Calculated properties

r²SCAN gives C40 CrSi2 a magnetic moment of 0.00 Bohr magnetons per atom.
r²SCAN gives tetragonal ScAl (P4mm) (remark: the magnetic order is undecided) a magnetic moment of 0.07 Bohr magnetons per atom.
r²SCAN gives LaO (P4/nmm) (remark: the magnetic order is undecided) a magnetic moment of 0.06 Bohr magnetons per atom.
r2SCAN+rVV10 gives orthorhombic NbPdTe5 (Pmma) a magnetic moment of 0.00 Bohr magnetons per atom.
r²SCAN predicts that trigonal Ni2Co3Te8 (P-3m1) has a magnetic moment of 0.00 Bohr magnetons per atom.
r²SCAN predicts that hexagonal Zr36BeAl17C18 (P-6m2) has a magnetic moment of 0.00 Bohr magnetons per atom.
r²SCAN predicts that tetragonal Ni9SiTe2 (P-4m2) (remark: the magnetic order is undecided) has a magnetic moment of 0.30 Bohr magnetons per atom.
r2SCAN+rVV10 predicts that orthorhombic Cs3Mn2Se4 (Cmcm) has a magnetic moment of 0.00 Bohr magnetons per atom.
HSE06 gives cubic SrTh3CN3 (Pm-3m) a magnetic moment of 0.00 Bohr magnetons per atom.
GGA-PBEsol gives hexagonal Ta36SnSi17C18 (P-6m2) a magnetic moment of 0.00 Bohr magnetons per atom.
r²SCAN predicts that orthorhombic YPb2Ge (Cmcm) has a magnetic moment of 0.00 Bohr magnetons per atom.
GGA-PBEsol predicts that orthorhombic Ni2PtGa3 (Cmmm) has a magnetic moment of 0.00 Bohr magnetons per atom.
HSEsol predicts that rhombohedral CaSn2Ru(SO4)6 (R3) has a magnetic moment of 0.00 Bohr magnetons per atom.
r²SCAN predicts that tetragonal Ca3Ga2Sn3O12 (I-42d) has a magnetic moment of 0.00 Bohr magnetons per atom.
r²SCAN predicts that HfTaB4 (Immm) has a magnetic moment of 0.00 Bohr magnetons per atom.
r2SCAN+rVV10 predicts that monoclinic CsNaC8Bi4Se2 (C2/m) has a magnetic moment of 0.00 Bohr magnetons per atom.
r2SCAN+rVV10 gives Hg2ZnS3 (Cmc21) a magnetic moment of 0.00 Bohr magnetons per atom.
r²SCAN predicts that trigonal Zr5Hg2Tl2C2N2 (P-3m1) has a magnetic moment of 0.00 Bohr magnetons per atom.
r²SCAN gives IrSe2 (Pa-3) a magnetic moment of 0.00 Bohr magnetons per atom.
HSEsol gives monoclinic GeSi6 (C2) a magnetic moment of 0.00 Bohr magnetons per atom.
r2SCAN+U+rVV10 predicts that orthorhombic CrCl2F (Immm) has a magnetic moment of 0.00 Bohr magnetons per atom.
r²SCAN predicts that TiAuGa2 (P4/mmm) has a magnetic moment of 0.00 Bohr magnetons per atom.
r2SCAN+D4 predicts that tetragonal Ta5SeS (I4mm) has a magnetic moment of 0.00 Bohr magnetons per atom.
HSE06 predicts that MgPd2Zn2 (P-3m1) has a magnetic moment of 0.00 Bohr magnetons per atom.
r2SCAN+rVV10 gives rhombohedral Na2NiTeO6 (R-3) a magnetic moment of 0.00 Bohr magnetons per atom.
r2SCANh predicts that monoclinic Ga19Sn5SbO40 (Cm) has a magnetic moment of 0.00 Bohr magnetons per atom.
r2SCAN+rVV10 gives Rb2HgCd2Te4 (Ibam) a magnetic moment of 0.00 Bohr magnetons per atom.
r²SCAN predicts that hexagonal BaRuO3 (P63/mmc) has a magnetic moment of 0.07 Bohr magnetons per atom. In the lab, BaRuO3 (3C cubic perovskite, Pm-3m) shows a saturation moment per atom of 0.16 μB.
r²SCAN gives tetragonal LaPd2 (I4/mmm) a magnetic moment of 0.00 Bohr magnetons per atom.
r²SCAN gives orthorhombic BaSrScGaSnO3 (Pbcm) a magnetic moment of 0.00 Bohr magnetons per atom.
r²SCAN gives orthorhombic Y2Ge3 (Immm) a magnetic moment of 0.00 Bohr magnetons per atom.
r2SCAN+rVV10 gives triclinic In31Bi29O (P1) a magnetic moment of 0.00 Bohr magnetons per atom.